compound & symmetry & system & theory & remark & result & observed \\
\hline
Hf₂C & Pnma & - & DFT (PBEsol) & - & density of electronic states g(E) within roughly 0.4 eV on either side of the Fermi level 0.577 states/eV per atom & - \\
Mn₃Si₂Te₆ & P3̄1c & - & r2SCAN meta-GGA & not the ground state & density of electronic states g(E) within roughly 0.4 eV on either side of the Fermi level 0.233 states/eV per atom; degree of spin polarisation around E_F 32.38 %; largest atomic spin magnetic moment 4.309 μB & ordered moment 4.2 μB (single crystal, for Mn, 4 K, single-crystal neutron diffraction) \\
Cu₁₀Au₂In₃Bi & Pmmm & constrained to the Pd₁₀Au₂In₃Bi lattice & DFT (PBEsol) & - & density of electronic states g(E) within roughly 0.4 eV on either side of the Fermi level 0.326 states/eV per atom & - \\
VPtAl & P6₃/mmc & magnetic ordering: ferromagnetic & r2SCAN meta-GGA & - & density of electronic states g(E) within roughly 0.4 eV on either side of the Fermi level 0.815 states/eV per atom; degree of spin polarisation around E_F 53.36 % & - \\